Experimentally, TiO (Fm-3m) has a volume of 9.89 Å³/atom (diffraction). At the PBEsol level, hexagonal titanium monoxide (TiO) in P-6m2 shows an atomic volume of 9.4 A^3/atom. At the PBE level, trigonal K2PtC2 in P-3m1 (under biaxial strain of +2% in the (0001) plane) (remark: doubtful) shows a hole effective mass (harmonic mean over directions) of 0.494 mₑ. At the PBE+D3(BJ) level, hexagonal AlBP2 in P-6m2 shows a softest optical mode frequency at q = 0 (negative if unstable) of -244.7 cm-1. According to PW91, orthorhombic Ti4CN3 in Cmmm (+1% (100) biaxial strain, out-of-plane dimension fixed) has a computed electronic band gap of 0.00 eV. At the r²SCAN level, paraelectric lithium tantalate (+4.5% (0001) biaxial strain, out-of-plane dimension fixed) (remark: doubtful) shows an electron effective mass of 0.60 mₑ. As measured, Sn (I41/amd) has a shear modulus of 20.8 GPa. As measured, Sn (β, I41/amd) has a Young's modulus of 50 GPa. At the PBE level, cubic tin (Sn) in Pm-3m shows a density of states N(E) averaged over approximately E_F ± 0.2 eV of 0.602 states/eV per atom, a Fermi-surface average of v_F of 13.01 10⁵ m/s, a modulus of rigidity (Hill average) of 13.53 GPa, a modulus of elasticity (Hill average) of 36.96 GPa, a single-crystal elastic constant C11 of 113.8 GPa and a single-crystal elastic constant C12 of 12.02 GPa. According to PBEsol, cubic Mn3Ni2Si in Fd-3m has a magnetic moment per atom of 1.79 μB per atom. At the r2SCAN+rVV10 level, CsRbAu2 in Fm-3m shows a computed electronic band gap of 0.80 eV. Experiment gives BP (zinc blende, F-43m) a highest zone-centre phonon of 794 cm⁻¹ (300 K, Raman scattering). According to r2SCAN+rVV10, hexagonal boron phosphide (BP) in P-6m2 (remark: without LO-TO splitting) has a highest-frequency Γ mode without LO–TO splitting of 988 cm-1. At the PBE+D3(BJ) level, trigonal TiSn2S3Se3 in P3m1 shows a unit-cell parameter a of 3.659 Å, a c lattice constant of 17.60 Å, a density of 5.032 g/cm3 and an average nearest-neighbor distance of 2.578 Å. According to HSE06@PBE, orthorhombic W2MoO9 in Cmmm (-4.5% (001) biaxial strain, out-of-plane dimension fixed) has a computed lowest direct bandgap of 2.800 eV. According to PBEsol, Zn2C in Pnnm has a density of 6.479 g/cm3, an average nearest-neighbor distance of 2.008 Å, a unit-cell parameter a of 4.712 Å, a b of 4.747 Å, a c lattice constant of 3.272 Å and a mean Zn-site bond distance (CN = 3) of 2.078 Å.